monoclinic ordered AlP0.5As0.5 [Pm], +0.8% strain applied along the [010] axis
functional: RPBE
calculated min. direct gap: 1.459 eV

monoclinic Ta3SbO10 [Pm]
functional: PBE
calculated min. direct gap: 1.692 eV

monoclinic Mg2YPO6 [Cc]
functional: PBE0
calculated min. direct gap: 6.074 eV

BaPbHf2O6 [P4/mmm]
functional: HSE06@PBE
calculated min. direct gap: 4.967 eV

ordered Cd0.5Zn0.5Br2, nanosheet
functional: HSEsol
calculated min. direct gap: 4.652 eV

trigonal PbSbAsO6 [P312]
functional: HSE06
calculated min. direct gap: 3.646 eV

PbCdSSe [R3m]
functional: HSE06@PBE
calculated min. direct gap: 2.055 eV

trigonal In2GaAsSb2 [P3m1], at 6 GPa
functional: HSE06
calculated min. direct gap: 0.333 eV

BiVO4 [P4/nbm], +2% biaxial strain in the (001) plane, other dimensions held
functional: HSE06
calculated min. direct gap: 2.555 eV

tetragonal ordered CsBr0.5I0.5 [P4/mmm]
functional: GW (G₀W₀@PBE)
calculated min. direct gap: 5.845 eV

SnSe2O6 [Pa-3]
functional: HSE06@PBE
calculated min. direct gap: 4.737 eV

tetragonal PbZnO2 [P4/nmm], biaxially strained by +3% in the (001) plane
functional: r²SCAN
calculated min. direct gap: 1.255 eV

trigonal ordered HgS0.5Se0.5 [P3m1], +2% strain applied along the [0001] axis
functional: PBE0
calculated min. direct gap: 0.517 eV

trigonal Cd2ZnSeTe2 [P3m1]
functional: PBE0@PBE
calculated min. direct gap: 1.544 eV

Ta2O5 [Cmmm], +1% uniaxial strain along [010]
functional: optB86b-vdW
calculated min. direct gap: 2.835 eV
measured: unstrained Ta2O5 (Amm2): band gap = 4.0 eV (powder, diffuse reflectance)

tetragonal BaSrHfSnO6 [I-4]
functional: r²SCAN
calculated min. direct gap: 4.533 eV

monoclinic YAl3N4 [Pm]
functional: HSE06@PBE
calculated min. direct gap: 4.144 eV

high-temperature clinoenstatite (MgSiO3) [C2/c], +2% uniaxial strain along [001]
functional: SCAN
calculated min. direct gap: 5.165 eV
measured: unstrained MgSiO3 (enstatite, Pbca): band gap = 8.8 eV (300 K, normal-incidence specular reflectance)

Al2SeS [P-6m2], +0.8% biaxial strain in the (0001) plane
functional: PBEsol0
calculated min. direct gap: 3.788 eV

tetragonal YLuAl2O6 [I-42m]
functional: PBEsol
calculated min. direct gap: 3.757 eV

trigonal GaB2N2P [P3m1]
functional: PBE0
calculated min. direct gap: 2.514 eV

anatase-type zirconium oxide [I41/amd]
functional: GW (G₀W₀@PBE)
calculated min. direct gap: 5.914 eV
measured: ZrO2 (monoclinic, P21/c): smallest direct gap = 5.3 eV (electron energy loss spectroscopy)

monoclinic ordered Hf0.25Zr0.75O2 [Pm]
functional: r²SCAN
calculated min. direct gap: 4.872 eV

cubic lead zirconium oxide [Pm-3m]
functional: PBE0
calculated min. direct gap: 4.149 eV